Calculated properties

Q: What does DFT-r2SCAN give for hexagonal Hf3InB4 [P-6m2]?
A: The mean atomic volume is 13 Å³/atom.

Task: estimate the r²SCAN+rVV10 result for trigonal RbK2Sc9Te12 [P-31m].
Answer: calculated VBM–CBM gap 0.0 eV

Task: estimate the HSEsol result for tetragonal Cu3AsS4.
Answer: calculated direct gap Eg^dir 1.24 eV, calculated band gap including spin-orbit coupling 1.11 eV, density 4.60 g/cm3 and energy relative to competing phases -33 meV atom⁻¹
Experimentally, it has a band gap of 1.2 eV and a density of 4.478 g/cm³ (lusonite, 298 K, mineral, pycnometric).

Task: estimate the r²SCAN+rVV10 result for rhombohedral KAcTe2 [R-3m].
Answer: density 5.30 g/cm3, energy relative to competing phases -110 meV atom⁻¹ and cohesive energy 4.19 eV/atom

Task: estimate the DFT-r2SCAN result for Rb2HfO2(O2) [C2/c] (no spin).
Answer: density 5.48 g/cm3 and cohesive energy 5.08 eV/atom

Task: estimate the PBEsol against the same mixture relaxed again result for SrY2Sc2Si2S [P4/nmm] (compare: mixture).
Answer: PBEsol energy relative to the mixture of competing phases 22 meV atom⁻¹

Task: estimate the DFT-r2SCAN result for tetragonal TiW2MnFe5Al3(1 0 7) surface [I-4m2] (spin-paired calculation) (remark: may be polar).
Answer: γ_surf 3.7 J/m²

Task: estimate the r²SCAN+rVV10 result for CrMoO6 [P-1].
Answer: formation energy per atom -1.8 eV/atom